tetragonal GaAl6As7 (space group I-4m2) by PET-OMat-S+D3(BJ) (machine-learned potential) → polycrystalline shear modulus in the Voigt-Reuss-Hill approximation 39.74 GPa, E_VRH 100.7 GPa, single-crystal elastic constant C11 133.5 GPa, single-crystal elastic constant C12 29.01 GPa, single-crystal elastic constant C13 54.34 GPa, single-crystal elastic constant C33 107.4 GPa
Ge by LAK → polycrystalline shear modulus in the Voigt-Reuss-Hill approximation 52.65 GPa, E_VRH 123.6 GPa, single-crystal elastic constant C11 115.9 GPa, single-crystal elastic constant C12 36.63 GPa, single-crystal elastic constant C44 63.68 GPa; vs measured: shear modulus = 55 GPa (polycrystal, 298 K), Young's modulus = 138 GPa, C11 = 129.2 GPa (diamond, single crystal), C12 = 48.3 GPa (single crystal, 300 K), C44 = 66.7 GPa (300 K)
rock-salt YN by PET-MAD-S 1.6 (machine-learned potential) → polycrystalline shear modulus in the Voigt-Reuss-Hill approximation 120.5 GPa, E_VRH 284.8 GPa, single-crystal elastic constant C11 309.0 GPa, single-crystal elastic constant C12 68.81 GPa, single-crystal elastic constant C44 120.8 GPa, νH 0.181
NaH (space group Fm-3m) by rev-vdW-DF2 → polycrystalline shear modulus in the Voigt-Reuss-Hill approximation 20.62 GPa, E_VRH 47.72 GPa, single-crystal elastic constant C11 45.87 GPa, single-crystal elastic constant C12 11.86 GPa, single-crystal elastic constant C44 23.45 GPa
tetragonal Al2AsSb (space group P-4m2) by PET-OMAD-S+D3(BJ) (machine-learned potential) → polycrystalline shear modulus in the Voigt-Reuss-Hill approximation 32.55 GPa, E_VRH 83.18 GPa, single-crystal elastic constant C11 111.5 GPa, single-crystal elastic constant C12 26.36 GPa, single-crystal elastic constant C13 48.58 GPa, single-crystal elastic constant C33 91.53 GPa
SnSi5C6 (space group P3m1) by MACE-MPA-0 (machine-learned potential) → polycrystalline shear modulus in the Voigt-Reuss-Hill approximation 129.6 GPa, E_VRH 318.0 GPa, single-crystal elastic constant C11 387.8 GPa, single-crystal elastic constant C12 116.7 GPa, single-crystal elastic constant C13 75.85 GPa, single-crystal elastic constant C33 434.0 GPa
CdMgSSe (space group P3m1) by PET-OMat-S (machine-learned potential) → polycrystalline shear modulus in the Voigt-Reuss-Hill approximation 16.78 GPa, E_VRH 45.06 GPa, single-crystal elastic constant C11 71.52 GPa, single-crystal elastic constant C12 39.59 GPa, single-crystal elastic constant C13 32.43 GPa, single-crystal elastic constant C33 78.43 GPa
monoclinic Cd7HgSe8 (space group Cm) by Stillinger-Weber (force field) → polycrystalline shear modulus in the Voigt-Reuss-Hill approximation 29.52 GPa, E_VRH 74.75 GPa